Formula & Space group & Case & Method & Calculated band gap [eV] & lab value \\
\hline
Se1 Si1 Y2 & No. 141 & - & HSE & 0.00 & - \\
zinc-blende PbTe & - & spin-restricted & HSEsol & 0.81 & PbTe (rock salt, Fm-3m): band gap 0.19 eV (4 K, earlier experiment) \\
Bi1 Cu1 O1 S1 & No. 129 & - & r²SCAN & 0.76 & band gap 1.07 eV (approximate) \\
Cu15 Ge8 Li1 S32 Zn8 & No. 81 & - & r²SCANh & 1.59 & - \\
ordered Ba$_{0.75}$Ca$_{0.25}$CrP$_{2}$O$_{8}$ & No. 5 & - & r²SCAN+U & 0.23 & - \\
fergusonite YNbO$_{4}$ & - & - & HSE & 5.28 & optical gap 4.3 eV (luminescence excitation spectrum) \\
P2 Se6 Sn2 & No. 14 & - & HSE & 1.71 & band gap 1.73 eV (single crystal) \\
cesium cadmium gold sulfide (CsCdAuS$_{2}$) & No. 67 & - & HSE & 3.14 & CsCdAuS2 (orthorhombic): band gap 3.06 eV \\